Within PBEsol+DMFT at 600 K with a fixed double counting, paramagnetic, Fe4KSb12 in Im-3 (double counting: fixed, kelvin: 600) is found to have a DMFT gap in the paramagnetic phase of 0.0 eV, a DMFT quasiparticle mass enhancement m*/m_b of 1.8, a linear specific-heat coefficient γ (DMFT, per f.u.) of 160.2 mJ/(mol K²), a long-time local moment from DMFT of 0.9 Bohr magnetons and an instantaneous local moment (DFT+DMFT) of 1.83 Bohr magnetons. Within PBEsol+DMFT at 600 K with a fixed double counting, paramagnetic, PtPd2Co2 in I4/mmm (double counting: fixed, kelvin: 600) is found to have a DMFT gap in the paramagnetic phase of 0.0 eV, a maximum single-axis long-lived local moment of the paramagnetic phase from DMFT of 1.8 Bohr magnetons and a largest single-axis instantaneous local moment from dynamical mean-field theory of 1.97 Bohr magnetons. TcMnO3 in R3c (double counting: following, kelvin: 600) was studied in PBEsol+DMFT at 600 K, paramagnetic, where its DMFT gap in the paramagnetic phase equals 1.6 eV, its maximum single-axis long-lived local moment of the paramagnetic phase from DMFT equals 4.8 Bohr magnetons and its largest single-axis instantaneous local moment from dynamical mean-field theory equals 4.84 Bohr magnetons. Within PBEsol+DMFT at 600 K with a fixed double counting, paramagnetic, Al4MnTh2 in Cmcm (double counting: fixed, kelvin: 600) is found to have a DMFT gap in the paramagnetic phase of 0.0 eV, a maximum single-axis long-lived local moment of the paramagnetic phase from DMFT of 3.4 Bohr magnetons and a largest single-axis instantaneous local moment from dynamical mean-field theory of 3.57 Bohr magnetons. Sr2TiVO6 in P4/mmm (double counting: following, kelvin: 600) was studied in PBEsol+DMFT at 600 K, paramagnetic, where its DMFT gap in the paramagnetic phase equals 0.0 eV, its DMFT quasiparticle mass enhancement m*/m_b equals 1.9, its linear specific-heat coefficient γ (DMFT, per f.u.) equals 19.6 mJ/(mol K²), its maximum single-axis long-lived local moment of the paramagnetic phase from DMFT equals 0.6 Bohr magnetons and its largest single-axis instantaneous local moment from dynamical mean-field theory equals 1.58 Bohr magnetons. Within PBEsol+DMFT at 1200 K, paramagnetic, rock-salt CoO in Fm-3m (double counting: following, kelvin: 1200) is found to have a DMFT gap in the paramagnetic phase of 3.1 eV, a maximum single-axis long-lived local moment of the paramagnetic phase from DMFT of 2.9 Bohr magnetons and a largest single-axis instantaneous local moment from dynamical mean-field theory of 2.89 Bohr magnetons. Within PBEsol+DMFT at 600 K with a fixed double counting, paramagnetic, TaCoGe in Pnma (double counting: fixed, kelvin: 600) is found to have a DMFT gap in the paramagnetic phase of 0.0 eV, a DMFT quasiparticle mass enhancement m*/m_b of 1.3, a linear specific-heat coefficient γ (DMFT, per f.u.) of 1.8 mJ/(mol K²), a maximum single-axis long-lived local moment of the paramagnetic phase from DMFT of 0.1 Bohr magnetons and a largest single-axis instantaneous local moment from dynamical mean-field theory of 1.40 Bohr magnetons. Co2LaAsN in Cmcm (double counting: fixed, kelvin: 600) was studied in PBEsol+DMFT at 600 K with a fixed double counting, paramagnetic, where its DMFT gap in the paramagnetic phase equals 0.0 eV, its DMFT quasiparticle mass enhancement m*/m_b equals 1.7, its linear specific-heat coefficient γ (DMFT, per f.u.) equals 30.5 mJ/(mol K²), its maximum single-axis long-lived local moment of the paramagnetic phase from DMFT equals 0.5 Bohr magnetons and its largest single-axis instantaneous local moment from dynamical mean-field theory equals 1.55 Bohr magnetons. In experiments on Co2LaAsN (Cmcm), the band gap is 0 eV (metallic, no gap). TcFeO3 in Pnma (double counting: fixed, kelvin: 600) was studied in PBEsol+DMFT at 600 K with a fixed double counting, paramagnetic, where its DMFT gap in the paramagnetic phase equals 0.7 eV, its maximum single-axis long-lived local moment of the paramagnetic phase from DMFT equals 3.8 Bohr magnetons and its largest single-axis instantaneous local moment from dynamical mean-field theory equals 3.81 Bohr magnetons. Within PBEsol+DMFT at 600 K with a fixed double counting, paramagnetic, Ti4NH3 in R-3m is found to have a DMFT gap in the paramagnetic phase of 0.0 eV, a DMFT quasiparticle mass enhancement m*/m_b of 1.2, a linear specific-heat coefficient γ (DMFT, per f.u.) of 17.5 mJ/(mol K²), a largest single-axis instantaneous local moment from dynamical mean-field theory of 1.63 Bohr magnetons and a maximum single-axis long-lived local moment of the paramagnetic phase from DMFT of 0.2 Bohr magnetons.